{"formula": "alpha-tin monosulfide", "case": "-0.8% biaxial strain in the (001) plane", "xc": "r²SCAN", "average volume per atom [Å^3/atom]": 25.5, "observed": "unstrained SnS (Pnma): volume = 24.31 Å³/atom (diffraction)"}
{"formula": "Ba4Co", "sg": "Pm-3m", "xc": "PBEsol", "average volume per atom [Å^3/atom]": 42.8}
{"formula": "La2Pt8NiPd", "sg": "P6/mmm", "case": "-2% biaxial strain in the (10-10) plane", "xc": "PBEsol", "electronic DOS in a window of about ±0.4 eV centered on the Fermi energy [states/eV per atom]": 0.702, "elastic strain energy [meV/atom]": 15.04, "mean in-plane normal stress in the tension-positive convention [GPa]": -6.961}
{"formula": "TiPt2Al", "sg": "P4/mmm", "case": "-3% biaxial strain in the (001) plane, other dimensions held", "xc": "PET-MAD-S 1.6 (machine-learned potential)", "remark": "without LO-TO splitting", "highest optical phonon frequency at Γ [cm-1]": 376}